Calculated properties

Formula; Space group; Case; Theory; Remark; Result; experiment
CoRbO6I; P312, trigonal; -; DFT-PBEsol; -; theoretical band gap 0.00 eV; -
CuCo; P-3m1, trigonal; -; DFT-PBEsol; -; net spin moment 0.79 μ_B/atom; -
ZnCd2Sn3O6; P4mm; -; rev-vdW-DF2; -; "lattice parameter a 4.009 Å; c lattice constant 12.84 Å; ρ_calc 5.973 g/cm3; average nearest-neighbor distance 2.190 Å; minimum first-shell distance around Sn 2.243 Å; distance from tin to the furthest atom in its first coordination sphere 2.339 Å"; -
C6H16CoN10O8; P-1, triclinic; (001)-plane biaxial strain: +3.6%, cell clamped out of plane; PBEsol+DMFT; -; "largest long-lived d-shell local moment in the paramagnetic state 2.887 μB; maximum equal-time d-shell moment 2.907 μB"; -
SnTi2SiO8; Imm2, orthorhombic; -; SevenNet-0+D3(BJ) (machine-learned potential); -; V/N 10.3 A^3/atom; -
V2LiNaSe3S; C2/m, monoclinic; under biaxial strain of +1.5% in the (001) plane; DFT-PBEsol; doubtful: the gap is so narrow that the bands may be inverted; reciprocal of the direction-averaged inverse hole effective mass 1.213 m_e; -
ordered GaAs0.8Sb0.2; R-3m, rhombohedral; -; DFT (LDA); doubtful: it includes the strain energy of another functional's geometry; formation energy per atom -0.04 eV per atom; -
C34H20F4O2; P-1; at 6 GPa; r2SCAN+D3(BJ); -; V/N 7.9 A^3/atom; C34H20F4O2 (P-1) at ambient pressure: volume 10.09 Å³/atom (93 K, diffraction)
ZrSn2O6; P-31m; -; G0W0+BSE; -; n at 589 nm including e–h interaction 2.082; -
Ga2MgSe3Te; P1, triclinic; ordered P1 structure with 50% unlike-atom pairs; SCAN0; -; theoretical band gap 3.46 eV; -
ZrU2; P6/mmm, hexagonal; -; MS1; -; V/N 19.6 A^3/atom; -
CH8N4O4S; P-1; at 0.5 GPa; rVV10; -; V/N 8.5 A^3/atom; -
Ag3GdSi2; Imma, orthorhombic; -; PBE+U; -; highest spin moment of any atom 6.980 μB; -
AlNiTi; P63/mmc, hexagonal; -; DFT-PBEsol; -; B0 147 GPa; -
CuThPO; P4/nmm, tetragonal; -; WC; -; DOS within ~0.2 eV of EF 0.058 states/eV per atom; -
C3H3BrN2S3; P21/m, monoclinic; -; SevenNet-l3i5+D3(BJ) (machine-learned potential); doubtful: it relaxed to a cell whose proportions differ from the given one's by over 8%; V/N 15.2 A^3/atom; -
cyclododecasulfur (S); -; under biaxial strain of +3% in the (001) plane; r2SCAN+D3(BJ); -; V/N 26.8 A^3/atom; unstrained S (Pnnm): volume 26.05 Å³/atom (diffraction)
Mo2W3Ta3; Immm, orthorhombic; +2.4% strain applied along the [001] axis; EAM (force field); -; V/N 16.7 A^3/atom; -
GaIn7Te3Se5; P3m1, trigonal; under biaxial strain of -1.5% in the (0001) plane; MACE-MPA-0+D3(BJ) (machine-learned potential); -; V/N 30.7 A^3/atom; -
SbB3N4; Cm, monoclinic; -; rev-vdW-DF2; -; lowest zone-centre optic mode frequency (negative when imaginary) 98.77 cm^-1; -
ULi4O5; I4/m, tetragonal; -; DFT-r2SCAN; -; "lowest zone-centre optic mode frequency (negative when imaginary) 182.0 cm^-1; mean electronic dielectric constant ε∞ 3.966; polarization-averaged long-wavelength refractive index 1.992; double refraction (ne − no) 0.061"; -
Hf3Nb3Ge2Si; P-62m; -; SevenNet-0 (machine-learned potential); -; V/N 18.1 A^3/atom; -
ilmenite-type ZnSiO3; R-3, rhombohedral; under biaxial strain of +2% in the (10-10) plane; LAK; -; theoretical band gap 4.48 eV; -
phenanthrene (C14H10); -; 1.5 GPa; MACE-MPA-0+D3(BJ) (machine-learned potential); doubtful: it relaxed to a cell whose proportions differ from the given one's by over 8%; V/N 9.2 A^3/atom; C14H10 (P21) at ambient pressure: volume 10.09 Å³/atom (diffraction)
ZnMgTe2O8; P2, monoclinic; -; CHGNet 0.3.0 (machine-learned potential); -; V/N 11.5 A^3/atom; -
LiNa2AgO2; I4/mmm; -; MS0; -; theoretical minimum direct band gap 2.859 eV; -
Be3N2; P63/mmc, hexagonal; under biaxial strain of -1.5% in the (0001) plane; DFT-PBEsol; -; me* 0.34 m_e; -
Sn5Pt2; R-3m, rhombohedral; -; r2SCAN+rVV10; -; DOS within ~0.2 eV of EF 0.351 states/eV per atom; -
ordered Hg0.25Zn0.75S; P3m1, trigonal; under biaxial strain of +2% in the (0001) plane; DFT (LDA); -; theoretical band gap 0.68 eV; -
Al2Cu3Co3; Amm2, orthorhombic; -; vdW-DF2; -; net spin moment 0.31 μ_B/atom; -
Zn2HgBeSe4; R3m, rhombohedral; -; DFT-PBEsol; -; "ρ_calc 6.055 g/cm3; average nearest-neighbor distance 2.384 Å; lattice parameter a 3.968 Å; c lattice constant 39.59 Å; mean distance between the selenium site and the 4 closest atoms 2.453 Å"; -
Ba3SSe2; P-3m1, trigonal; -; TASK; -; reciprocal of the direction-averaged inverse hole effective mass 0.634 m_e; -